AgIn₂AsS₂ in #119 | PET-MAD-S 1.6 (machine-learned potential) | c44 17.01 GPa | Poisson's ratio (Hill) 0.373 | aggregate compressional wave velocity VP 3.808 km/s | aggregate shear-wave velocity VS 1.713 km/s | Debye temperature from elastic constants 194.5 K
berndtite (SnS₂) in #164, under biaxial strain of -0.8% in the (10-10) plane | rVV10 (remark: without LO-TO splitting) | ω_max(Γ) 315 cm-1 [experimental value: unstrained SnS2 (P-3m1): highest zone-centre phonon 339 cm⁻¹ (single crystal, room-temperature far-infrared reflectivity)]
HgZn₄S₅ in #82, under biaxial strain of -0.8% in the (001) plane | r²SCAN0 | computed minimum direct band gap 3.517 eV
TaRuNiCu in #47 | MACE-MPA-0 (machine-learned potential) | lowest ω_opt(Γ) (< 0 if imaginary) 109.0 cm-1
LiBa2AgBr6 in R3 | DFT-r2SCAN (remark: without LO-TO splitting) | ω_max(Γ) 213 cm-1
Ga4S4TeSe in Imm2 | DFT-r2SCAN | electron effective mass m* 0.45 m_e
Ba₂HgP₂ in #139 | BLYP (remark: without LO-TO splitting) | ω_max(Γ) 304 cm-1
MgZrIrCo in #216, under biaxial strain of +3% in the (110) plane | DFT-PBEsol | lowest ω_opt(Γ) (< 0 if imaginary) 148.3 cm-1
Ta₃MoSi₂ in #65 | PET-OMAD-S (machine-learned potential) (remark: without LO-TO splitting) | ω_max(Γ) 351 cm-1
In₃SiCN₃ in #6 | PBEsol on HSE06 bands with spin–orbit coupling | direction-averaged μe at 300 K 1119 cm²/Vs | μh (300 K, directional average) 103.5 cm²/Vs
InB3N4 in Cm, +0.5% biaxial strain in the (001) plane | evGW@r²SCAN | computed electronic band gap 1.99 eV
ZrMo₃CN in #44 | rev-vdW-DF2 (remark: doubtful: it includes the strain energy of another functional's geometry) | formation energy -0.46 eV atom⁻¹
KBaBi in #216 | DFT-r2SCAN | maximum phonon frequency at Γ (simulation cell) 110.2 cm-1
Sr₂Sc₂Si₂PN₅ in #1 | DSH | computed minimum direct band gap 3.729 eV
33R-SiC in #160, under biaxial strain of +0.5% in the (11-20) plane | DFT-PBEsol | atomic volume 10.4 Å3/atom [experimental value: unstrained SiC (P3m1): volume 10.35 Å³/atom (diffraction)]
LiYCu4 in F-43m | MACE-MPA-0 (machine-learned potential) | Voigt–Reuss–Hill shear modulus 30.92 GPa | Young's modulus (Voigt–Reuss–Hill average) 81.31 GPa | c11 107.0 GPa | c12 56.12 GPa | c44 35.23 GPa | Poisson's ratio (Hill) 0.315